Simulation summary

ordered Sn$_{0.4}$Si$_{0.6}$ (Cm)
functional: PET-OMAD-S (machine-learned potential)
volume: 25 Å³/atom

Sb$_{2}$Te$_{3}$ (P-3m1)
functional: HSE06+D3
calculated smallest direct gap: 0.629 eV

ordered CaAl$_{0.5}$Ga$_{0.5}$SbO$_{5}$ (C2)
functional: DFT-PBEsol
volume: 13 Å³/atom

Ge$_{2}$TeSe$_{4}$S$_{2}$ (C2), at the lattice parameters of Sn$_{2}$TeSe$_{4}$S$_{2}$
functional: r²SCAN+rVV10
remark: without LO-TO splitting
top optical phonon: 293 cm-1

Zn-Al compound ZnAl$_{3}$ (C2/m)
functional: DFT-HSE06
bulk modulus: 80 GPa

cinnabar-type CdTe (P3121)
functional: DFT-r2SCAN
lattice constant a: 4.559 Å
lattice constant c: 10.48 Å
density: 6.337 g/cm³
mean distance to the nearest neighbour: 2.871 Å
measured: CdTe (F-43m): density = 5.854 g/cm³ (given as specific gravity)

SrGeAs$_{2}$O$_{8}$ (C2/m)
functional: DFT-HSE06
transverse speed of sound in a polycrystal: 3.292 km/s
elastic Debye temperature: 457.4 K

3R-MoTe2 (R3m)
functional: DFT-HSE06
calculated band gap: 1.3 eV
measured: MoTe2 (2H): band gap = 1.0 eV (indirect)

indium aluminum sulfide (InAlS$_{3}$) (R3c), ε_[0001] = -4.5%, uniaxial
functional: PET-OMat-S (machine-learned potential)
volume: 19 Å³/atom

MgBeHg2S4 (I-42m)
functional: DFT-HSE06
density: 5.398 g/cm³
mean distance to the nearest neighbour: 2.278 Å
lattice constant a: 5.596 Å
lattice constant c: 11.06 Å
mean distance from the Be site to its 4 nearest neighbours: 2.133 Å

La-Ag-Ga compound LaAg$_{4}$Ga$_{2}$ (I4/mmm)
functional: DFT-PBEsol
lowest optical phonon at the zone centre (negative if imaginary): 32.69 cm⁻¹
resistivity from phonons at 300 K (in the basal plane): 32.46 μΩ cm
resistivity from phonons at 300 K (along c): 24.31 μΩ cm
electron-phonon coupling constant λ: 0.554
electrons' mean free path at 300 K: 5.541 nm

PbSnGe$_{2}$Te$_{6}$ (P312), biaxially strained by +1% in the (0001) plane
functional: r²SCAN+rVV10
strain normal to the (0001) plane: -0.337 %

ordered Hg$_{0.2}$Zn$_{0.8}$Te (I-4m2), P = 8 GPa
functional: TM
volume: 26 Å³/atom

ordered Rb$_{0.5}$K$_{0.5}$LiSe (P4mm)
functional: PBEsol+D3(BJ)-ATM
lowest optical phonon at the zone centre (negative if imaginary): 82.10 cm⁻¹
mean electronic relative permittivity: 4.219
long-wavelength refractive index (mean over directions): 2.054
birefringence (extraordinary less ordinary index): -0.052

Au-Sn compound AuSn$_{2}$ (C2/c)
functional: DFT-PBEsol
volume: 23 Å³/atom
measured: AuSn2 (Pbca): volume = 23.72 Å³/atom (diffraction)

tantalum phosphide (Ta$_{3}$P$_{5}$) (Cmcm), biaxially strained by +1.5% in the (010) plane
functional: HISS+SOC
volume: 19 Å³/atom

indium gallium aluminum antimonide (InGa$_{2}$Al$_{3}$Sb$_{6}$) (P3m1)
functional: DFT-PBEsol
shear modulus (Hill average): 26.98 GPa
Young's modulus (Hill average): 68.69 GPa
elastic constant C11: 90.25 GPa
elastic constant C12: 33.09 GPa
elastic constant C13: 27.39 GPa
elastic constant C33: 97.78 GPa

sodium magnesium phosphide (NaMgP) (P-6m2)
functional: SCAN
volume: 24 Å³/atom

W2SiGe3 (C2), on the lattice of Ti2SiGe3
functional: DFT-HSE06
density of states within about 0.2 eV of the Fermi level: 0.259 states/eV per atom

HgSnBiP (I212121), on the lattice of HgSnBiAs
functional: DFT-PBEsol
remark: without LO-TO splitting
top optical phonon: 262 cm-1

ordered In$_{0.25}$Ga$_{0.25}$Al$_{0.5}$Sb (Amm2)
functional: DFT-r2SCAN
remark: without LO-TO splitting
top optical phonon: 324 cm-1

LaNi2BiC (Cmcm)
functional: DFT-HSE06
density of states within about 0.2 eV of the Fermi level: 0.486 states/eV per atom

Pt-Cu-Ag compound Pt$_{2}$CuAg$_{5}$ (I4/mmm)
functional: r²SCAN+D3(BJ)-ATM+SOC
energy of formation: 0.0 eV/atom

Ni2Ag5 (C2/m)
functional: DFT-r2SCAN
density: 10.19 g/cm³
mean distance to the nearest neighbour: 2.661 Å
lattice constant a: 8.911 Å
lattice constant b: 3.863 Å
lattice constant c: 6.276 Å
β of the conventional cell: 97.80 °

ordered Mg$_{0.5}$Zn$_{0.5}$SiP$_{2}$ (Cm)
functional: DFT-r2SCAN
volume: 20 Å³/atom

stannite Cu2CdSnSe4 (I-42m)
functional: MACE-MPA-0 (machine-learned potential)
volume: 25 Å³/atom
measured: volume = 24.26 Å³/atom (diffraction)

Zr-Ta-Ni compound Zr$_{3}$TaNi$_{2}$ (Fmm2)
functional: DFT-HSE06
density of states within about 0.2 eV of the Fermi level: 0.577 states/eV per atom

potassium indium oxide (KInO$_{2}$) (P6$_{3}$/mmc), biaxially strained by +2% in the (11-20) plane
functional: MACE-MPA-0 (machine-learned potential)
volume: 16 Å³/atom

magnesium yttrium oxide (MgY$_{3}$O) (Pm-3m)
functional: TM
energy of formation: -1.3 eV/atom

C1 Fe1 Mg1 Ni2 (P4/mmm)
functional: DFT (LDA)
density of states within about 0.2 eV of the Fermi level: 0.634 states/eV per atom
largest spin moment on one atom: 0.000 μB

ordered Cd$_{0.75}$Mg$_{0.25}$S (Amm2)
functional: DFT-r2SCAN
volume: 25 Å³/atom

IrPtRh2 (P2/m)
functional: BEEF-vdW
calculated band gap: 0.0 eV